Calculated properties

| formula | space group | case | theory | remark | result | experimental value |
|---|---|---|---|---|---|---|
| cubic Nb6IrPt | Pm-3 | - | r²SCAN | - | density 11.42 g/cc; energy relative to competing phases -3 meV/atom; cohesive energy (E_coh) 6.90 eV/atom; density of states at the Fermi level 0.88 per eV per atom | - |
| KNp2Se6 | Immm | - | r²SCAN | - | formation energy per atom -1.44 eV/atom | - |
| tetragonal CaHg2Zn2 | I4/mmm | - | r²SCAN | - | total magnetic moment per atom 0.00 μB/atom | - |
| orthorhombic Li3Mn2BeP3 | Imm2 | - | r2SCAN+rVV10 | - | formation energy per atom -0.65 eV/atom | - |
| monoclinic Ag2Cu7O8 | P2/m | - | r²SCAN | - | total magnetic moment per atom 0.00 μB/atom | - |
| orthorhombic In2WO6 | P21212 | - | r²SCAN | - | formation energy per atom -2.04 eV/atom | - |
| cubic FeCoRuGe | F-43m | - | PBE | - | maximum atomic magnetic moment μ_max 2.93 Bohr magnetons; μ_0M_s 1.09 T; spin polarization ratio at the Fermi energy (absolute value) 15 %; energy advantage of parallel spin alignment over the best alternative arrangement 48 meV per magnetic atom | saturation moment per atom 1.25 μB (5 K, isothermal magnetisation) |
| monoclinic CsBH4S4 | Cc | start: r²SCAN | GW (G₀W₀@r2SCAN) | - | computed E_gap 6.49 eV | - |
| triclinic KCu2F4 | P-1 | - | r2SCAN+rVV10 | the magnetic order is undecided | total magnetic moment per atom 0.14 μB/atom | - |
| orthorhombic K7Fe2F11 | Cmmm | - | r2SCAN+U | - | formation energy per atom -2.81 eV/atom | - |
| tetragonal MgTiCo4B4 | P4/mmm | - | r²SCAN | - | modulus of rigidity (G) 132 GPa; E 329 GPa | - |
| tetragonal CoAg8O | P4/nmm | - | r²SCAN | - | maximum atomic magnetic moment μ_max 2.38 Bohr magnetons; μ_0M_s 0.20 T; spin polarization ratio at the Fermi energy (absolute value) 5 % | - |